Simulation summary

Crystal  Symmetry  System  Theory  Remark  Result  measured
O$_{3}$SrZr  #167  -  RPA@r2SCAN  -  ΔE$_{f}$ -3.58 eV/atom  O3SrZr (orthorhombic perovskite, Pnma): formation enthalpy = -1768 kJ/mol (powder, 298.15 K, emf third-law analysis combined with binary oxide data)
CrB-type BMo  -  (100) in-plane biaxial strain of +0.5%  PET-MAD-S 1.6 (machine-learned potential)  -  E$_{strain}$ 0.713 meV/atom; average in-plane normal stress (+ tensile, − compressive) 2.281 GPa  -
C$_{4}$Mo$_{2}$TaW  #156  -  MACE-MPA-0 (machine-learned potential)  -  mean atomic volume 10.6 A^3/atom  -
CaCl$_{5}$Fe  #15  -  HSE06  not the ground state  theoretical band gap 2.27 eV  -
Se$_{2}$SnTe$_{2}$Zr  #8  (100) in-plane biaxial strain of -1.2%  r2SCAN+D3(BJ)  -  density of states within about 0.2 eV of the Fermi energy 0.237 states/eV per atom; E$_{strain}$ 2.727 meV/atom; average in-plane normal stress (+ tensile, − compressive) -1.250 GPa  -
Au$_{4}$MgSb$_{2}$  #136  -  HSE06  -  density of states within about 0.4 eV of the Fermi energy 0.207 states/eV per atom  -
Ag$_{2}$CoS$_{4}$Sn  #82  -  HSE06  doubtful  hole effective mass (harmonic mean over directions) 0.909 m_e  -
MgZnS2  P1  Cm order  HSEsol  -  theoretical band gap 3.69 eV  -
CdP$_{2}$Si chalcopyrite  -  (001) in-plane biaxial strain of +0.75%  HSE06  -  mean atomic volume 21.4 A^3/atom  -
In7As5Sb2  R3m  -  r2SCAN  -  mean atomic volume 30.4 A^3/atom  -
GeSbGaTe4  -  sheet  PBEsol  doubtful  CBM depth below vacuum 4.66 eV  -
MoSe$_{4}$W  #35  -  r2SCAN  doubtful: it includes the strain energy of another functional's geometry  ΔE$_{f}$ -0.69 eV/atom  -
PdSi$_{4}$Zr$_{4}$  #12  -  OFR2  -  density of states within about 0.2 eV of the Fermi energy 0.547 states/eV per atom  -
La$_{2}$O$_{2}$Te  #139  -  HSE06  -  theoretical minimum direct energy gap 3.085 eV  -
Au$_{2}$BaSnSr  #44  Imm2 atomic arrangement with 47% mixed pairs  r2SCAN  -  density of states within about 0.4 eV of the Fermi energy 0.327 states/eV per atom; total energy with respect to the Imm2 configuration with 100% unlike-atom pairs -4.219 meV/atom  -
AuSb$_{2}$U  #129  (001) in-plane biaxial strain of +3%  SOGGA  -  density of states within about 0.4 eV of the Fermi energy 1.728 states/eV per atom; largest local spin magnetic moment μ$_{spin}$ 2.193 μ_B  -
Cs2Cd2AsBi  P4mm  -  revTPSS  -  mean atomic volume 35.1 A^3/atom  -
HgCd5S4Te2  P3m1  -  PBEsol  -  bulk modulus 52 GPa  -
CoPS  #14  -  r2SCAN  -  lattice constant a 5.565 Å; b-axis length 5.395 Å; unit-cell edge length c 5.533 Å; theoretical density 5.031 g cm⁻³; average nearest-neighbor distance ⟨d$_{NN}$⟩ 2.185 Å; conventional-cell β 104.2 degrees  CoPS (pyrite-type derivative): density = 5.08 g/cm³ (298 K, tetragonal, X-ray density)
C$_{6}$H$_{2}$Cl$_{2}$O$_{4}$  #14  (001) in-plane biaxial strain of -2%  r2SCAN  -  effective mass of electrons 2.93 m_e  -
AuRhSb$_{2}$Ta$_{12}$  #25  (001) in-plane biaxial strain of +1.6%  SevenNet-l3i5 (machine-learned potential)  -  mean atomic volume 18.6 A^3/atom  -
HfMgTe$_{4}$Tl$_{2}$  #121  -  TM  -  mean atomic volume 31.9 A^3/atom  -
Pb$_{2}$S$_{3}$Se  #42  -  HSE06  -  theoretical band gap 0.46 eV  -
N$_{2}$NbY  #156  P3m1 atomic arrangement with 25% mixed pairs  MACE-MPA-0 (machine-learned potential)  -  mean atomic volume 12.4 A^3/atom  -
AlGeLiO$_{6}$Si  #3  -  PET-OMat-S (machine-learned potential)  -  mean atomic volume 14.2 A^3/atom  -
YCdAsO  P4/nmm  -  PBEsol  doubtful  hole effective mass (harmonic mean over directions) 0.263 m_e  -
Cr$_{3}$FeV$_{2}$  #166  -  MACE-MPA-0 (machine-learned potential)  -  VRH shear modulus G 70.72 GPa; Young's modulus (Voigt–Reuss–Hill average) 188.7 GPa; C$_{11}$ 296.2 GPa; C$_{12}$ 167.3 GPa; C$_{13}$ 124.8 GPa; C$_{33}$ 284.1 GPa  -
GaIn$_{7}$N$_{5}$Sb$_{3}$  #160  -  PBEsol  -  mean atomic volume 20.5 A^3/atom  -
O$_{7}$SrTi$_{3}$  #11  uniaxial [100] strain of -2%  rigid-ion Morse (force field)  -  E$_{strain}$ 2.156 meV/atom; uniaxial stress σ (positive in tension) -2.728 GPa  -
Bi$_{2}$CN$_{2}$O$_{2}$  #164  using the Y$_{2}$CN$_{2}$O$_{2}$ cell parameters  r2SCAN0  -  theoretical band gap 3.49 eV  -
Mg$_{2}$PbSe$_{2}$Te  #156  -  r2SCAN  -  hole effective mass (harmonic mean over directions) 0.384 m_e  -
AlCoMoTi$_{3}$  #38  -  MS-PBEl  -  net spin moment 0.11 Bohr magnetons per atom  -